Calculated properties

crystal  space group  case  method  remark  result  experiment
AgGaO4Pt  No. 74  silver-site cadmium, substitution level 1/4  r2SCAN meta-GGA  -  theoretical widest gap near the Fermi level 0.812 eV; theoretical gap between filled and empty levels 0.000 eV  -
TiGeO4  Cmmm  Ga substituting for Ge, 1 in 4  HSE06 hybrid DFT  -  theoretical widest gap near the Fermi level 2.832 eV; theoretical gap between filled and empty levels 0.000 eV  -
As3Ga8P5  No. 156  gallium-site aluminum (site 2 of 8), substitution level 1/24  DFT-LDA  -  theoretical widest gap near the Fermi level 0.804 eV; theoretical gap between filled and empty levels 0.804 eV  -
Na2YScSe4  P2/m  -  HSE06 hybrid DFT  -  theoretical widest gap near the Fermi level 2.434 eV; theoretical gap between filled and empty levels 2.434 eV  -
half-Heusler GePdZr  -  palladium-site platinum, substitution level 1/16  DD-r²SCANH  -  theoretical widest gap near the Fermi level 0.927 eV; theoretical gap between filled and empty levels 0.927 eV  -
Al6As3InP4  No. 160  neutral antisite indium on the aluminum sublattice (site 3 of 6), calculated in a cell of 42 atoms  HSE06 hybrid DFT  -  theoretical widest gap near the Fermi level 1.900 eV; theoretical gap between filled and empty levels 1.900 eV  -
Cd4Mg2S5Se  No. 8  -  RS-DDH  -  theoretical widest gap near the Fermi level 3.138 eV; theoretical gap between filled and empty levels 3.138 eV  -
Al3As6GaIn2  No. 1  aluminum-site thallium (site 2 of 3), substitution level 1/12  HSE06 hybrid DFT  -  theoretical widest gap near the Fermi level 1.325 eV; theoretical gap between filled and empty levels 1.325 eV  -
CoGeLi2S4  No. 7  sulfur-site tellurium (site 1 of 4), substitution level 1/16  HSE06 hybrid DFT  -  theoretical widest gap near the Fermi level 2.599 eV; theoretical gap between filled and empty levels 2.599 eV; net spin moment of the cell 12 μB; largest spin moment on one atom 2.594 μB  -
epsilon-indium sulfide  -  indium-site palladium, substitution level 1/12  GGA-PBEsol  doubtful: the moment doesn't fit the electron count, so bands are partly filled on this k-mesh  theoretical widest gap near the Fermi level 0.703 eV; theoretical gap between filled and empty levels 0.000 eV  undoped In2S3 (beta, tetragonal, I41/amd): band gap 2.0 eV (single crystal, optical absorption)
Cu2GeHgS3Se  No. 8  mercury-site gallium, substitution level 1/4  HSEsol  -  theoretical widest gap near the Fermi level 0.575 eV; theoretical gap between filled and empty levels 0.000 eV  -
BGa3P4  No. 115  gallium-site silicon (site 2 of 2), substitution level 1/12  HSE06 hybrid DFT  -  theoretical widest gap near the Fermi level 1.409 eV; theoretical gap between filled and empty levels 0.000 eV  -
BiSBr  P21/m  -  RS-DDH  -  theoretical widest gap near the Fermi level 2.256 eV; theoretical gap between filled and empty levels 2.256 eV  BiSBr (Pnma): optical gap 1.96 eV (optical absorption)
Ge4N8SiSn  No. 216  -  HISS+SOC  -  theoretical widest gap near the Fermi level 3.824 eV; theoretical gap between filled and empty levels 3.824 eV  -
Cl4Hg2K2O3S  No. 11  mercury-site indium (next to 2 Cl), substitution level 1/4  AM05  -  theoretical widest gap near the Fermi level 1.399 eV; theoretical gap between filled and empty levels 0.000 eV  -
monoclinic Cu2S3Si  -  silicon-site iron, substitution level 1/6  revPBE0  doubtful  theoretical widest gap near the Fermi level 1.648 eV  undoped Cu2S3Si (Cc): band gap 2.56 eV (powder)
Hf5S7Se3  -  sulfur-site bromine (site 6 of 7) in a sheet, substitution level 1/14  HSE06 hybrid DFT  -  theoretical widest gap near the Fermi level 1.533 eV; theoretical gap between filled and empty levels 0.000 eV  -
Li2BaMnV2O8  P-3  -  N12  -  theoretical widest gap near the Fermi level 1.540 eV; theoretical gap between filled and empty levels 1.540 eV  -
Bi2Sb2SeTe5  No. 12  neutral bismuth vacancy, calculated in a cell of 30 atoms  HSE06+D3(BJ)  -  theoretical widest gap near the Fermi level 0.311 eV; theoretical gap between filled and empty levels 0.000 eV  -
MoS3SeW  No. 44  -  rVV10  -  theoretical widest gap near the Fermi level 0.617 eV; theoretical gap between filled and empty levels 0.617 eV  -
Ga2InTe3  -  neutral tellurium vacancy (site 6 of 6) in a sheet, calculated in a cell of 36 atoms  GGA-PBEsol  -  theoretical widest gap near the Fermi level 1.022 eV; theoretical gap between filled and empty levels 1.022 eV  -
As2BaNi2O8  No. 148  arsenic-site germanium, substitution level 1/8  RS-DDH  -  theoretical widest gap near the Fermi level 4.045 eV; theoretical gap between filled and empty levels 1.147 eV; net spin moment of the cell 15 μB; largest spin moment on one atom 1.747 μB  -
IGZO (InGaZnO4)  No. 160  indium-site lithium, substitution level 1/4  HSE06 hybrid DFT  doubtful  theoretical widest gap near the Fermi level 1.903 eV  undoped InGaZnO4 (R-3m): band gap 3.27 eV (powder, optical gap)
CdI2-type silicon disulfide  -  silicon-site magnesium, 11.1% Mg doping  rVV10  -  theoretical widest gap near the Fermi level 1.371 eV; theoretical gap between filled and empty levels 0.000 eV  -
CaK2O4Sn  No. 10  neutral antisite potassium on the calcium sublattice, calculated in a cell of 32 atoms  GGA-PBEsol  -  theoretical widest gap near the Fermi level 2.075 eV; theoretical gap between filled and empty levels 0.000 eV  -
Cs3Hg2RbSn2  No. 6  rubidium-site strontium, substitution level 1/4  r²SCAN+D3(BJ)-ATM  -  theoretical widest gap near the Fermi level 0.279 eV; theoretical gap between filled and empty levels 0.000 eV  -
2H-silicon carbide  -  -  HSE06 hybrid DFT  -  theoretical widest gap near the Fermi level 3.183 eV; theoretical gap between filled and empty levels 3.183 eV  band gap 3.3 eV (2H, 298 K, indirect, approximate)
HfTi2Pt4Sb4  I-42m  Zr substituting for Ti, 1 in 8  GGA-PBEsol  -  theoretical widest gap near the Fermi level 0.842 eV; theoretical gap between filled and empty levels 0.842 eV  -
tellurium (Te)  No. 152  -  r2SCAN meta-GGA  -  theoretical widest gap near the Fermi level 0.560 eV; theoretical gap between filled and empty levels 0.560 eV  band gap 0.34 eV (hexagonal)
BiTe2  C2/m  -  rVV10  -  theoretical widest gap near the Fermi level 0.226 eV; theoretical gap between filled and empty levels 0.226 eV  -
AsSbSnSr2  No. 2  arsenic-site germanium, substitution level 1/6  HSE06 hybrid DFT  -  theoretical widest gap near the Fermi level 0.407 eV; theoretical gap between filled and empty levels 0.407 eV; net spin moment of the cell 1 μB; largest spin moment on one atom 0.178 μB  -
O4TiW  No. 4  neutral antisite titanium on the tungsten sublattice, calculated in a cell of 24 atoms  r2SCAN meta-GGA  -  theoretical widest gap near the Fermi level 2.247 eV; theoretical gap between filled and empty levels 0.000 eV  -